formula; space group; system; functional; remark; result; measured
Y4ThN5; C2/m; -; r2SCAN; -; bulk modulus K 170 GPa; -
LiCu3Co6O12; P-31m; (11-20) surface; r2SCAN; -; work function 6.00 eV; -
CaSnN2; No. 33; -; HSE06; -; net spin moment 0.00 μ_B/atom; -
Rb14Si4Te3F24; No. 146; -; HSE06; -; calculated electronic band gap 3.37 eV; -
Ta3Ru8Al3Sn2; No. 123; -; r2SCAN+rVV10; -; volume 14.8 Å3/atom; -
Ta2O5; No. 139; -; r2SCAN; -; calculated electronic band gap 1.67 eV; Ta2O5 (phase not stated): band gap 4.0 eV (n-type)
Co16OsPt15; No. 123; -; r2SCAN; the magnetic order is undecided; net spin moment 1.25 μ_B/atom; -
SrMgSbCl; No. 166; -; HSE06; -; calculated electronic band gap 2.09 eV; -
Ti5TaW3; No. 157; -; r2SCAN; -; "theoretical density 10.85 g/cm³; formation energy with respect to competing phases 50 meV per atom; cohesive energy 6.14 eV/atom; N(EF) 0.91 per eV per atom"; -
Hf11Al3B16; No. 187; -; r2SCAN; -; bulk modulus K 197 GPa; -
La15Cu16AuO48; No. 8; -; r2SCAN+U; -; "shear elastic modulus 74 GPa; Young's modulus 192 GPa"; -
W2Mn4Si5; No. 72; -; r2SCAN; -; formation energy per atom -0.28 eV/atom; -
CuTa2O6; Immm; -; r2SCAN+U; -; volume 11.8 Å3/atom; -
TlInCl2; No. 225; -; HSE06; -; calculated electronic band gap 2.12 eV; -
Hf3Sn2O8(211); No. 7; -; r2SCAN; -; surface energy γ 0.84 J m-2; -
Y4Ta3C7; R-3m; -; r2SCAN; the magnetic order is undecided; net spin moment 0.04 μ_B/atom; -
CuCo7As16O48; No. 12; -; HSE06; the magnetic order is undecided; net spin moment 0.03 μ_B/atom; -
RaSn2Se5(110); No. 55; -; r2SCAN+rVV10; may be polar; surface energy γ 0.50 J m-2; -
KTaO3(100); No. 221; -; r2SCAN; -; surface energy γ 0.91 J m-2; -
AgO; P21/c; -; r2SCAN; -; volume 13.5 Å3/atom; volume 13.33 Å³/atom (diffraction)
InBrF2(110); No. 74; -; r2SCAN+rVV10; about 0.4 eV less on a face of like energy; "ionisation energy I at the semilocal level 7.40 eV; semilocal electron affinity χ = E_vac − EC 6.39 eV"; -
Mn2NbGa; No. 63; -; r2SCAN; -; volume 15.2 Å3/atom; -
CdSiAs2; No. 115; -; HSE06; -; calculated electronic band gap 0.31 eV; CdSiAs2 (chalcopyrite, I-42d): band gap 1.55 eV (298 K, direct)
PbSiC2(101); No. 122; -; r2SCAN; may be polar; surface energy γ 1.29 J m-2; -